DFT results

Calculations on cubic ordered Ba₀.₅Ca₀.₅Ta₀.₅Nb₀.₅O₃ in F-43m (+2% uniaxial strain along [001]) with SOGGA yield a mean atomic volume of 13.2 Å³ per atom.
With PET-MAD-S 1.6+D3(BJ) (machine-learned potential), we obtain for monoclinic ordered Sn₀.₇₅Ge₀.₂₅SSe in P2/m a lowest zone-centre optic mode frequency (negative when imaginary) of 40.24 cm-1.
With DFT (PBEsol), we obtain for trigonal CoNi₄Al₅ in P3m1 (-3.6% biaxial strain in the (0001) plane) an a-axis length of 2.614 angstrom, a cell length c of 20.07 angstrom, a mass per unit volume of 5.994 g cm⁻³, a ⟨d_NN⟩ of 2.422 angstrom, a shortest Al–neighbor distance in the first coordination shell of 2.406 angstrom and a longest Al bond length in the first coordination shell of 2.814 angstrom.
With rVV10, we obtain for triclinic C₂₆H₂₆Br₂N₂S₃ in P-1 an a-axis length of 8.482 angstrom, a b of 12.88 angstrom, a cell length c of 13.09 angstrom, a mass per unit volume of 1.660 g cm⁻³ and a ⟨d_NN⟩ of 1.212 angstrom. In experiments on it, a = 8.798, b = 13.21, c = 13.288 Å (298 K, X-ray diffraction, on the paper's own axes).
Calculations on trigonal WSSe in P3m1 (-0.75% biaxial strain in the (0001) plane) with HSE06+D3 yield a computed electronic band gap of 1.33 eV. In the lab, WSSe (R3m) shows an optical gap of 1.77 eV (film, 1 layer, 295 K, micro-photoluminescence peak).
Calculations on orthorhombic CrAg₃Te₄ in Ima2 with mBEEF yield an average DOS within approximately ±0.4 eV of the Fermi level of 0.585 states/eV per atom, a spin polarization near E_F of 29.59 % and a maximum local spin moment of 3.424 μ_B.
Calculations on γ-Si3N4 in Fd-3m with DFT (PBEsol) (remark: doubtful) yield a harmonic mean of the directional hole effective masses of 0.764 mₑ.
With DFT (r2SCAN), we obtain for C40 CrSi2 in P6222 (+1% uniaxial strain along [0001]) a computed electronic band gap of 0.59 eV. In the lab, unstrained CrSi2 (C40 hexagonal, P6222) shows a band gap of 0.35 eV (indirect).
Calculations on tetragonal ordered Ga₀.₅Al₀.₅Se in I4/mcm (+0.5% biaxial strain in the (001) plane) with DFT (r2SCAN) yield a strain energy per atom of 0.069 meV per atom and an average in-plane normal stress (+ tensile, − compressive) of 0.311 GPa.
Calculations on monoclinic ordered Hf₀.₅Zr₀.₅WC₂ in P2/m with DFT (PBEsol) yield a formation energy per atom of -0.51 eV atom⁻¹.
With PBEsol+D3(BJ), we obtain for tetragonal Mg₃LiAg₂ in P4/mmm (remark: doubtful: it includes the strain energy of another functional's geometry) a formation energy per atom of -0.19 eV atom⁻¹.
With GAM, we obtain for tetragonal Pb₂Cd₂SnS₅ in I4mm (-1% biaxial strain in the (110) plane) a mean atomic volume of 26.0 Å³ per atom.
With optPBE-vdW, we obtain for PtAg15 in P-6m2 a computed electronic band gap of 0.00 eV.
With MACE-MPA-0 (machine-learned potential), we obtain for orthorhombic Nb₃Ru₆AlNi₂ in Immm a formation energy per atom of -0.22 eV atom⁻¹.
Calculations on tetragonal CoRh₄Ni₂Cu in P4mm with DFT (r2SCAN) yield an average DOS within approximately ±0.2 eV of the Fermi level of 1.006 states/eV per atom, a spin polarization near E_F of -45.49 % and a maximum local spin moment of 2.195 μ_B.
With vdW-DF-cx, we obtain for tetragonal MgWCo₄Ga₂ in P4/mmm a magnetic moment per atom of 0.27 μB/atom.
With DFT (PBEsol), we obtain for rhombohedral Sc₄CoCu₂Ga in R-3m (-1.2% biaxial strain in the (10-10) plane) a mean atomic volume of 16.2 Å³ per atom.
With PBEsol+DMFT, we obtain for MnNi5Ga6 in Immm (+1% biaxial strain in the (001) plane) (remark: not the ground state) a computed electronic band gap of 0.00 eV.
With DFT (LDA), we obtain for rock-salt BaO in Fm-3m a computed electronic band gap of 1.70 eV. When it is measured, the band gap is 3.98 eV (NaCl structure, 2 K, direct, at X).
With DFT (r2SCAN), we obtain for trigonal Ba₃Mg₂Cu₂Bi₄ in P-3m1 (-1% biaxial strain in the (0001) plane) an a-axis length of 4.738 angstrom, a cell length c of 17.99 angstrom, a mass per unit volume of 6.757 g cm⁻³, a ⟨d_NN⟩ of 3.024 angstrom, a shortest Ba–neighbor distance in the first coordination shell of 3.543 angstrom and a longest Ba bond length in the first coordination shell of 3.643 angstrom.
Calculations on rhombohedral ordered Mg₀.₅Hg₀.₂₅Zn₀.₂₅S in R3m with hybrid DFT (HSE06) yield a mean atomic volume of 22.8 Å³ per atom.
Calculations on orthorhombic Ni₂Pd₂Sn₃ in Amm2 with vdW-DF2 (remark: doubtful: it relaxed to a cell whose proportions differ from the given one's by over 8%) yield a mean atomic volume of 21.0 Å³ per atom.
Calculations on trigonal MgLaPt₂Al₂ in P-3m1 with AM05 yield an average DOS within approximately ±0.2 eV of the Fermi level of 0.583 states/eV per atom.
Calculations on K2UF6 in P-62m with SevenNet-0 (machine-learned potential) yield a mean atomic volume of 16.1 Å³ per atom. Experimentally, K2UF6 (P-62m) has a volume of 15.49 Å³/atom (diffraction).